Simulation summary

GeSi₅ (space group P3m1, no. 156), biaxial ε∥ = +1%, (0001) plane
functional: Tersoff (force field)
V/N: 21 Å³ per atom

ordered PtS₀.₂₅Se₀.₂₅Te₁.₅ (space group P3m1, no. 156)
functional: rev-vdW-DF2
V/N: 24 Å³ per atom

indium gallium aluminum nitride (InGa₃Al₂N₆) (space group P3m1, no. 156)
functional: PET-MAD-S 1.6 (machine-learned potential)
V/N: 12 Å³ per atom

lanthanum lutetium oxide (LaLuO₃) (space group P3m1, no. 156)
functional: MACE-MPA-0 (machine-learned potential)
V/N: 15 Å³ per atom

gallium aluminum phosphide (Ga₅AlP₆) (space group Pm, no. 6)
functional: LDA
V/N: 20 Å³ per atom

NaCl-type SnSe
functional: PET-OMat-S (machine-learned potential)
V/N: 28 Å³ per atom
observed: volume = 27.27 Å³/atom (diffraction)

intermetallic SrPb₃ (space group Pm-3m, no. 221), biaxial ε∥ = +2%, (111) plane
functional: r²SCAN
V/N: 32 Å³ per atom
observed: unstrained SrPb3 (P4/mmm): volume = 30.84 Å³/atom (diffraction)

ordered Mg₀.₅Zn₀.₅S₀.₅Se₀.₅ (space group P3m1, no. 156)
functional: PET-MAD-S 1.6+D3(BJ) (machine-learned potential)
V/N: 22 Å³ per atom

copper scandium aluminum oxide (Cu₂ScAlO₄) (space group C2/m, no. 12), +1% [010] uniaxial strain
functional: PET-OMat-S+D3(BJ) (machine-learned potential)
V/N: 11 Å³ per atom

RbK5I6 (space group C2/m)
functional: MACE-MPA-0+D3(BJ) (machine-learned potential)
V/N: 44 Å³ per atom

Pb2HfZrO6 (space group Fm-3m)
functional: SevenNet-0 (machine-learned potential)
V/N: 15 Å³ per atom

gallium aluminum nitride (Ga₂AlN₃) (space group P3m1, no. 156), biaxial ε∥ = +1%, (11-20) plane
functional: GGA-PBEsol
V/N: 11 Å³ per atom